According to HSE06, Pb2MnWO6 (lead manganese tungstate) (space group C2/m) (collinear up-up-down state) has a net magnetic moment μ of 0.2 μ_B/atom.
According to r2SCAN, Co2Ni2RuSi10 (space group R3m) (+2.4% [0001] uniaxial strain, lateral dimensions fixed) has a ⟨d_NN⟩ of 2.323 Å, a shortest bond length from Ru to its first coordination sphere of 2.412 Å and a longest Ru bond length in the first coordination shell of 2.588 Å.
According to rev-vdW-DF2, MoNbS4 (space group P2/m) (remark: doubtful: the result may have an error that comes from the set-up or the analysis) has a reflectance at 589 nm of 27.71 %, a real part of the complex refractive index at 589 nm of 1.999 and a k at 589 nm of 1.438.
At the PBEsol level, NbO10SbTa2 (space group Cm) shows a ΔH_f of -2.5 eV atom⁻¹.
At the vdW-DF2 level, CaO12Zn7 (space group Im-3) (+3% biaxial (001) strain at constant perpendicular cell length) shows a near-Fermi-level density of states (DOS, window half-width ≈ 0.4 eV) of 0.963 states/eV per atom.
At the LDA level, ordered CdS0.2Se0.8 (space group I4/m) shows a near-Fermi-level density of states (DOS, window half-width ≈ 0.2 eV) of 0.307 states/eV per atom.
According to HSE06, Al2C2CrTa3 (space group P3m1) ((0001) plane strained biaxially by +3%) has a cell volume per atom of 14 A^3/atom.
According to HSE06, BaKP (space group F-43m) has a calculated E_gap of 1.8 eV.
At the HSE06 level, SnTiCl6 (space group Fm-3m) shows an onset energy of strong light absorption (abs. coeff. 10/μm) of 3.297 eV, a reflectance at 589 nm of 15.03 %, a real part of the complex refractive index at 589 nm of 2.266, a k at 589 nm of 0.000, a real part of the complex refractive index at 193 nm of 1.838 and a k at 193 nm of 0.935.
At the LDA level, KSe2Ta (space group P63/mmc) shows a ΔH_f of -1.0 eV atom⁻¹.
At the rev-vdW-DF2 level, SeO2 (selenium dioxide) (space group Aea2) shows a cell volume per atom of 16 A^3/atom. As measured, SeO2 (P42/mbc) has a volume of 14.58 Å³/atom (139 K, diffraction).
According to r²SCAN+D3(BJ), C4H4I2ZnN2 (space group Imma) (P = 6 GPa) has a hole effective mass (harmonic mean over directions) of 0.446 m_e.
At the SevenNet-0 (machine-learned potential) level, CrPt2 (space group Cmcm) (remark: without LO-TO splitting) shows a maximum zone-center phonon frequency (no LO-TO splitting) of 184 1/cm.
At the SevenNet-l3i5 (machine-learned potential) level, Cs2F6Ru (space group P-3m1) shows a Hill-averaged shear modulus G_H of 8.04 GPa, an E_Hill of 21.32 GPa, an elastic tensor component C11 of 39.21 GPa, an elastic tensor component C12 of 17.34 GPa, an elastic tensor component C13 of 13.14 GPa and an elastic tensor component C33 of 24.82 GPa.
At the MS1 level, Al6Pt5 (space group Immm) shows a reflectance at 589 nm of 57.39 %, a real part of the complex refractive index at 589 nm of 2.305, a k at 589 nm of 3.273, a real part of the complex refractive index at 193 nm of 2.012 and a k at 193 nm of 1.697.
At the r²SCAN+rVV10 level, PbTe (lead telluride) (space group I4/mmm) shows a cell volume per atom of 36 A^3/atom. In the lab, PbTe (Fm-3m) shows a volume of 33.60 Å³/atom (diffraction).
According to PBEsol, CaCd2P2 (space group P-3m1) ((0001) plane strained biaxially by -1%) has a lattice constant a of 4.210 Å, a cell parameter along the c axis of 6.979 Å, a crystallographic density D_x of 5.067 g cm⁻³, a ⟨d_NN⟩ of 2.655 Å, a shortest bond length from Cd to its first coordination sphere of 2.583 Å and a longest Cd bond length in the first coordination shell of 3.091 Å. Experiment gives unstrained CaCd2P2 (CaAl2Si2 type, P-3m1) a = 4.277, c = 7.031 Å (X-ray diffraction) and a density of 4.87 g/cm³ (X-ray density, X-ray diffraction).
At the r²SCAN+rVV10 level, Sr2Ti2P2OF2 (space group I4/mmm) shows a near-Fermi-level density of states (DOS, window half-width ≈ 0.2 eV) of 0.377 states/eV per atom.
At the PBEsol level, ordered RhAl1.5In1.5 (space group Pmc21) (P = 6 GPa) shows a cell volume per atom of 17 A^3/atom.
At the G0W0+BSE level, Cl3CsK2 (space group P-3m1) shows an index of refraction at 589 nm (excitons included) of 1.597.
At the rMS-RPBEl level, CoFePt6 (space group I4/mmm) (remark: doubtful: it includes the strain energy of another functional's geometry) shows a ΔH_f of -0.2 eV atom⁻¹.
At the SevenNet-0 (machine-learned potential) level, YGaF6 (space group Fm-3m) shows a lowest q = 0 optical phonon frequency ν_opt (minus sign if imaginary) of -31.08 1/cm.
According to rev-vdW-DF2, O3PdTe (space group P21/m) ((001) plane strained biaxially by +1%) has an onset energy of strong light absorption (abs. coeff. 10/μm) of 1.718 eV, a reflectance at 589 nm of 28.51 %, a real part of the complex refractive index at 589 nm of 3.016, a k at 589 nm of 0.865, a real part of the complex refractive index at 193 nm of 1.649 and a k at 193 nm of 1.522.
At the PBEsol level, Au2In2SbSn (space group R3m) shows a cell volume per atom of 24 A^3/atom.